orthorhombic SiP (Cmc2_1), cell and ions relaxed in r2SCAN+rVV10 by mTASK -> computed band gap 2.12 eV; vs lab value: band gap 1.71 eV
rock-salt SmS, 4f in valence by B3LYP -> Debye temperature 270 K; vs lab value: Debye temperature 269 K (NaCl type, calorimetric)
Mn3Sm2Sb4S12 (C2/m) by HSE06+D3 (remark: D3 may have made this false) -> volume 20.7 Å³/atom; vs lab value: volume 22.05 Å³/atom (293 K, diffraction)
Rh3Ce (Pm-3m) by revPBE+D3 -> energy of formation -0.60 eV/atom
natalyite (VNaSi2O6) by DFT (PBE) (remark: in its own antiferromagnetic order) -> net moment 0.00 μB/atom
GdPd3 (Pm-3m) by hybrid DFT (HSE06) -> energy of formation -0.98 eV/atom; vs lab value: formation enthalpy -319 kJ/mol (powder, direct synthesis calorimetry)
CdGdCsSe3 (Cmcm) by rVV10 (remark: in its own antiferromagnetic order) -> net moment 0.00 μB/atom
rock-salt EuS by rev-vdW-DF2 (remark: without LO-TO splitting) -> top optical phonon 213 cm-1; vs lab value: zone-centre TO phonon 178 cm⁻¹ (300 K)
CsCl-type CdTm by revPBE -> isotropic shear modulus 27.3 GPa, isotropic Young's modulus 70.4 GPa, isotropic Poisson's ratio 0.291, elastic constant C11 74.4 GPa, elastic constant C12 47.2 GPa, elastic constant C13 47.2 GPa
cubic SiAs2 by DFT (PBE) -> lattice constant a 6.102 Å; vs lab value: a = 6.023 Å (diffraction)
V2ZnBa2O8 (P2_1/c) by DFT (r2SCAN) -> lattice constant a 7.944 Å, lattice constant b 16.189 Å, lattice constant c 6.151 Å, cell angle β 90.45 degrees
Heusler MnRh2Ge by vdW-DF2 -> energy of formation -0.28 eV/atom
rock-salt RbI (Fm-3m) by PET-OMat (a learned potential that was trained on PBE), at its own relaxed structure and not DFT's -> energy of formation -1.51 eV/atom; vs lab value: formation enthalpy -328 kJ/mol (298 K)
GaFeCo2 (Fm-3m) by LAK -> net moment 1.41 μB/atom; vs lab value: saturation moment per atom 1.292 μB
alpha-BeBr2 by B3LYP (remark: it relaxed far from the starting structure) -> computed least direct gap 6.91 eV
hexagonal close-packed Tm by optB86b-vdW -> lattice constant a 3.515 Å, lattice constant c 5.457 Å; vs lab value: a = 3.537, c = 5.562 Å (hcp, 293 K)